Simulation summary

* ordered W0.25Mo0.75Se2 (P-6m2, hexagonal): rev-vdW-DF2 ΔEf -0.65 eV per atom
* lutetium iridium silicide LuIrSi3 (I4mm, tetragonal): optB88-vdW (remark: doubtful: it includes the strain energy of another functional's geometry) ΔEf -0.61 eV per atom
* manganese rhodium telluride MnRhTe (F-43m, cubic): DFT (LDA) density of states N(E) averaged over approximately EF ± 0.2 eV 0.447 states/eV per atom, mean carrier speed at the Fermi energy 4.719 10⁵ m/s, spin polarization P close to the Fermi level 92.51 %, maximum spin magnetic moment on a single atom 4.027 μ_B
* magnesium telluride MgTe (R-3m, rhombohedral): rev-vdW-DF2 orientationally averaged effective hole mass (harmonic average) 0.425 m₀, G_VRH 8.69 GPa, isotropic Young's modulus in the Voigt–Reuss–Hill (VRH) scheme 22.63 GPa, elastic constant C11 51.53 GPa, elastic constant C12 26.76 GPa
* MgZrO3 (P4mm): hybrid DFT (HSE06) calculated min. direct gap 4.129 eV
* Co-Pt-Ni compound Co2Pt5Ni3 (C2/m, monoclinic), biaxial ε∥ = +1.6%, (001) plane: EAM (force field) elastic strain energy 5.062 meV/atom, mean in-plane stress σ∥ (positive = tensile) 3.916 GPa
* palladium nickel silicide Pd2NiSi2 (P3m1, trigonal): PBEsol+DMFT largest paramagnetic-state d-shell local moment at long times 0.573 μ_B, maximum equal-time d-shell moment 1.034 μ_B, ratio of the quasiparticle effective mass to the band mass 1.714
* magnesium aluminum bismuth oxide Mg2AlBiO6 (R3, rhombohedral), biaxial ε∥ = +0.8%, (0001) plane: DFT-PBEsol (remark: doubtful) orientationally averaged effective hole mass (harmonic average) 2.174 m₀
* HfSiO4 (F-43m, cubic), +1.2% strain applied along the [110] axis: DFT-PBEsol static dielectric constant ε0 3.9 [measured: unstrained HfSiO4 (I41/amd): static permittivity 9.71 (powder, LCR meter at 1 MHz)]
* Ag-Cd-Al compound Ag6CdAl (P4/mmm, tetragonal): PET-OMat-S (machine-learned potential) lowest optical phonon frequency at Γ (imaginary shown as negative) 67.48 cm-1
* GeTeF6 (R-3, rhombohedral), at 5 gigapascals: hybrid DFT (HSE06) calculated min. direct gap 3.605 eV, orientationally averaged effective hole mass (harmonic average) 0.483 m₀
* silver gallium selenide AgGaSe2 (Ibam, orthorhombic): hybrid DFT (HSE06) (remark: doubtful: it relaxed to a cell whose proportions differ from the given one's by over 8%) calculated band gap 2.39 eV [measured: AgGaSe2 (chalcopyrite, I-42d): band gap 1.83 eV (300 K)]